First-principles data

RbCdClBr2 (P21/m) was studied in HISS, where its calculated band gap Eg equals 4.83 eV.
Within r2SCAN meta-GGA, In4Te3N (Pm-3m) is found to have a calculated band gap Eg of 0.00 eV.
Al2NP (P-4m2) was studied in DSH, where its calculated band gap Eg equals 2.35 eV.
SnGeSi6 (P-42m) was studied in HSE03, where its calculated band gap Eg equals 0.54 eV.
MnP-type nickel monosilicide (Pnma) (+4.5% biaxial strain in the (001) plane) was studied in HSE12s (remark: doubtful: it relaxed to a cell whose proportions differ from the given one's by over 8%), where its calculated band gap Eg equals 0.00 eV. As measured, unstrained NiSi (Pnma) has a band gap of 0 eV (metallic, no gap).
Within HLE17, In2PbBr2I2 (C2/m) (+2.4% biaxial strain in the (100) plane) is found to have a calculated band gap Eg of 2.23 eV.
Ag2CdGeTe4 (I-4) was studied in HISS, where its calculated band gap Eg equals 1.25 eV.
Within r2SCAN meta-GGA, GeSi9C2 (Pmm2) is found to have a calculated band gap Eg of 0.00 eV.
Within DFT (PBEsol), aluminum antimonide (+0.75% biaxial strain in the (110) plane) is found to have a calculated band gap Eg of 1.07 eV. In the lab, unstrained AlSb (F-43m) shows a band gap of 1.6 eV.
HfNbAsP (P-6m2) (on the lattice of HfZrAsP) was studied in HSE06 hybrid DFT, where its calculated band gap Eg equals 0.00 eV.
Within DFT (PBEsol), MgO (P42/mnm) is found to have a calculated band gap Eg of 3.38 eV. Experiment gives MgO (magnesia, Fm-3m) a band gap of 7.8 eV.
VMo (P4/nmm) (4 + 4 superlattice) was studied in HISS, where its calculated band gap Eg equals 0.00 eV.
TaCoGe (P4/nmm) (+1.5% uniaxial strain along [001]) was studied in HISS, where its calculated band gap Eg equals 0.00 eV.
Within r2SCAN meta-GGA, TiTe4 (P4/mcc) is found to have a calculated band gap Eg of 0.00 eV.
Within r2SCAN meta-GGA, PtPdNi4 (F-43m) (on the lattice of MnPdNi4) is found to have a calculated band gap Eg of 0.00 eV.
Within HISS+SOC, Cu2CdSnSTe3 (Cm) (at 2 GPa) is found to have a calculated band gap Eg of 1.10 eV.
Ba2SrTi3O9 (P3m1) was studied in HSE06 hybrid DFT, where its calculated band gap Eg equals 3.67 eV.
CsNaLi2Sn2S4 (Cm) was studied in HSE06 hybrid DFT, where its calculated band gap Eg equals 2.08 eV.
Within DFT-LDA, Ba3As2O8 (R-3m) is found to have a calculated band gap Eg of 4.18 eV.
SrSn4Se2S3 (Immm) was studied in GW (G0W0@HSE06), where its calculated band gap Eg equals 0.45 eV.
Within evGW@r²SCAN, In2PSb (Cm) is found to have a calculated band gap Eg of 0.52 eV.
Within HSE06 hybrid DFT, GaAl2P2As (P3m1) (+2.25% biaxial strain in the (0001) plane) is found to have a calculated band gap Eg of 2.08 eV.
Within r²SCAN+D3(BJ), NbSn3S8 (P-3m1) (at 1 GPa) is found to have a calculated band gap Eg of 0.00 eV.
SrCaO4 (C2) was studied in HSE06 hybrid DFT, where its calculated band gap Eg equals 5.10 eV.